DFT results

tetragonal Li₂PbSn in No. 123, -3% uniaxial strain along [110]
functional: PBE
volume per atom: 21.4 Å3/atom

hexagonal ZrCo₆Ge₄Si₂ in No. 187
functional: PET-OMat-S (machine-learned potential)
volume per atom: 12.9 Å3/atom

rock-salt silver(I) chloride, +2% biaxial strain in the (001) plane
functional: r²SCAN+D3(BJ)
volume per atom: 21.2 Å3/atom
experiment: unstrained AgCl (Fm-3m): volume 21.33 Å³/atom (diffraction)

cubic BaZrO3 in Pm-3m, at 6 GPa
functional: PBE
volume per atom: 14.7 Å3/atom
experiment: BaZrO3 (Pm-3m) at ambient pressure: volume 14.73 Å³/atom (diffraction)

PdAuAgSb in R-3m, at 5 GPa
functional: PET-OMAD-S (machine-learned potential)
volume per atom: 17.2 Å3/atom

tetragonal Sr₂SnNbO₆ in No. 123
functional: r2SCAN
volume per atom: 13.4 Å3/atom

monoclinic Mg₃ZnO₄ in No. 15
functional: LDA
volume per atom: 9.2 Å3/atom

TaW2MoSe8 in P-6m2
functional: GFN1-xTB (tight binding)
volume per atom: 19.0 Å3/atom

orthorhombic In₂B₃As₅ in No. 44
functional: PBEsol
volume per atom: 18.4 Å3/atom

KS in P63/mmc
functional: PBEsol
volume per atom: 29.2 Å3/atom

orthorhombic Mg₃Cd₃Zn₂O₈ in No. 25
functional: MACE-MPA-0 (machine-learned potential)
volume per atom: 11.3 Å3/atom

orthorhombic BaCaTi₂O₆ in No. 25
functional: MACE-MPA-0 (machine-learned potential)
volume per atom: 13.2 Å3/atom

rhombohedral CdZn₇Te₈ in No. 160, +2% biaxial strain in the (0001) plane
functional: PET-OMAD-S (machine-learned potential)
volume per atom: 29.5 Å3/atom

B5P3As2 in R3m, +3% uniaxial strain along [0001]
functional: GFN1-xTB (tight binding)
volume per atom: 12.7 Å3/atom

rhombohedral CdGeTi₂O₆ in No. 146
functional: SevenNet-l3i5 (machine-learned potential)
volume per atom: 12.9 Å3/atom

tetragonal MoIrGe in No. 129
functional: PBE
volume per atom: 16.0 Å3/atom